| Compound | Symmetry | Case | Functional | Result | expt. |
|---|---|---|---|---|---|
| monoclinic Ca4GeN4 | P21/c | -3% isotropic strain within the (010) plane | DFT-r2SCAN | lattice parameter a 8.955 Å; unit-cell parameter b 6.124 Å; unit-cell parameter c 10.77 Å; density ρ 3.625 g/cm3; average nearest-neighbor distance ⟨d_NN⟩ 2.091 Å; minimum first-shell distance around N 1.867 Å | Ca4GeN4 (P21/c): a = 9.282, b = 6.043, c = 11.161 Å (on the paper's own axes) |
| trigonal ordered W0.5Mo0.5N | P-3m1 | -1.5% uniaxial strain parallel to [1-100] | DFT-PBE | lattice parameter a 2.827 Å; unit-cell parameter c 5.771 Å; density ρ 12.67 g/cm3; average nearest-neighbor distance ⟨d_NN⟩ 2.180 Å; minimum first-shell distance around Mo 2.186 Å; largest Mo–ligand distance in the first coordination shell 2.191 Å | - |
| monoclinic HfO5W | Cm | +0.5% isotropic strain within the (100) plane | DFT-PBEsol | lattice parameter a 13.15 Å; unit-cell parameter b 3.854 Å; unit-cell parameter c 3.923 Å; density ρ 7.388 g/cm3; average nearest-neighbor distance ⟨d_NN⟩ 1.891 Å; minimum first-shell distance around W 1.778 Å | - |
| TiSnTe4 | P2/m | +1% uniaxial strain along [010] | PBE+D3(BJ) | lattice parameter a 6.154 Å; unit-cell parameter b 3.868 Å; unit-cell parameter c 7.261 Å; density ρ 6.512 g/cm3; average nearest-neighbor distance ⟨d_NN⟩ 2.794 Å; minimum first-shell distance around Ti 2.747 Å | - |
| tetragonal Mo2N | - | -1.2% isotropic strain within the (001) plane | DFT-PBEsol | lattice parameter a 4.165 Å; unit-cell parameter c 8.056 Å; density ρ 9.786 g/cm3; average nearest-neighbor distance ⟨d_NN⟩ 2.084 Å; minimum first-shell distance around Mo 2.084 Å; largest Mo–ligand distance in the first coordination shell 2.087 Å | unstrained Mo2N (I41/amd): a = 4.2, c = 8 Å (diffraction); unstrained Mo2N (β, tetragonal, I41/amd): density = 9.3 g/cm³ |
| GeSi5N8 | I-4 | +1.5% biaxial strain in the (001) plane | DFT-PBE | lattice parameter a 6.634 Å; unit-cell parameter c 6.482 Å; density ρ 3.785 g/cm3; average nearest-neighbor distance ⟨d_NN⟩ 1.767 Å; minimum first-shell distance around N 1.750 Å; largest N–ligand distance in the first coordination shell 1.855 Å | - |
| trigonal AuBiSe2 | P3m1 | - | DFT-PBEsol | lattice parameter a 4.320 Å; unit-cell parameter c 7.092 Å; density ρ 8.170 g/cm3; average nearest-neighbor distance ⟨d_NN⟩ 2.699 Å; minimum first-shell distance around Bi 2.872 Å; largest Bi–ligand distance in the first coordination shell 2.876 Å | - |
| trigonal MgS3Zn2 | P3m1 | - | DFT-PBEsol | lattice parameter a 3.851 Å; unit-cell parameter c 18.98 Å; density ρ 3.423 g/cm3; average nearest-neighbor distance ⟨d_NN⟩ 2.339 Å | - |